Task: estimate the r2SCAN+D3(BJ) result for trigonal Al2SrC2 (P-3m1, #164).
Answer: mean atomic volume 14 Å³/atom

Task: estimate the rigid-ion Morse (force field) result for MgZnO2 (P3m1) (1 + 1 superlattice).
Answer: mean atomic volume 12 Å³/atom

Task: estimate the r²SCAN result for zircon-type LuAsO4.
Answer: mean atomic volume 13 Å³/atom
Experiment gives LuAsO4 (I41/amd) a volume of 12.53 Å³/atom (diffraction).

Task: estimate the optB86b-vdW result for trigonal Ga3In3As2Sb4 (P3m1, #156).
Answer: mean atomic volume 30 Å³/atom

Task: estimate the HSE06 result for tetragonal NiCu5 (P4/mmm, #123).
Answer: mean atomic volume 12 Å³/atom

Q: What does optB88-vdW give for ZrCuAl2 (P4/mmm)?
A: The mean atomic volume is 17 Å³/atom.

Task: estimate the PBEsol result for infinite-layer CuCaO2.
Answer: mean atomic volume 12 Å³/atom

Q: What does BLYP give for CuAlSn2O6 (R3)?
A: The mean atomic volume is 12 Å³/atom.

Task: estimate the vdW-DF3-opt1 result for wurtzite ZnTe (P6_3mc, #186).
Answer: mean atomic volume 28 Å³/atom
When it is measured, the volume is 27.59 Å³/atom (diffraction).

Task: estimate the PBEsol result for monoclinic GeSi3C3Sn (Cm, #8) (+1% isotropic strain within the (010) plane).
Answer: mean atomic volume 14 Å³/atom

Task: estimate the PBEsol result for VTaGe4 (P-1).
Answer: mean atomic volume 15 Å³/atom

Task: estimate the r²SCAN result for CsAlTe2 (C2/c).
Answer: mean atomic volume 42 Å³/atom

Q: What does r²SCAN give for orthorhombic TeO2 (Fdd2, #43) (+1% [010] uniaxial strain)?
A: The mean atomic volume is 16 Å³/atom.
Measurements on unstrained TeO2 (P41212) find a volume of 14.70 Å³/atom (diffraction).

Task: estimate the PBEsol result for cubic Zn3CaSe4 (P-43m, #215).
Answer: mean atomic volume 25 Å³/atom

Task: estimate the PBEsol result for orthorhombic TiGeO4 (Cmmm, #65) (+1.5% [001] uniaxial strain).
Answer: mean atomic volume 10 Å³/atom

Q: What does HSE06 give for orthorhombic PdAgAu6 (Cmmm, #65)?
A: The mean atomic volume is 17 Å³/atom.